According to DFT (PBEsol), Ga3AlAs2P2 (Cm) has a volume of 21.4 Å³/atom. According to MACE-MPA-0+D3(BJ) (machine-learned potential), MgScAlO4 (R3m) has a volume of 10.9 Å³/atom. At the DFT (PBE) level, CdZn2O3 (Cmc21) shows a volume of 13.7 Å³/atom. At the PET-MAD-S 1.6 (machine-learned potential) level, Ca4Si6BC (R3) shows a volume of 18.0 Å³/atom. At the SevenNet-l3i5 (machine-learned potential) level, AlBAs2 (R3m) shows a volume of 18.9 Å³/atom. According to non-SCC DFTB (tight binding), low cristobalite (silica) has a volume of 13.5 Å³/atom. Measurements on it find a volume of 14.11 Å³/atom (10 K, diffraction). At the MACE-MPA-0 (machine-learned potential) level, InAlO3 (C2/m) shows a volume of 12.2 Å³/atom. According to DFT (PBE), PtCuAl (Ima2) has a volume of 14.2 Å³/atom. At the PBE+D3(BJ) level, ordered Cd0.375Zn0.625S (Pm) shows a volume of 21.3 Å³/atom. According to PET-OMat-S (machine-learned potential), TiNbO4 (Cm) has a volume of 13.1 Å³/atom. According to DFT (PBE), ordered In0.5Ga0.5P0.75As0.25 (Pmm2) has a volume of 24.3 Å³/atom. According to DFT (PBEsol), SrCu2Sb2 (P4/nmm) has a volume of 21.8 Å³/atom. According to DFT (PBE), LiGaO2 (P41212) has a volume of 11.6 Å³/atom. Experimentally, LiGaO2 (Pna21) has a volume of 10.75 Å³/atom (diffraction). At the SevenNet-0 (machine-learned potential) level, titanium dioxide (P6222) shows a volume of 20.1 Å³/atom. Experimentally, TiO2 (P42/mnm) has a volume of 10.38 Å³/atom (diffraction). At the MACE-MPA-0 (machine-learned potential) level, Mg2CdZn3O6 (Cm) shows a volume of 13.0 Å³/atom. At the DFT (PBE) level, EuCd2As2 (P-3m1) shows a volume of 25.5 Å³/atom.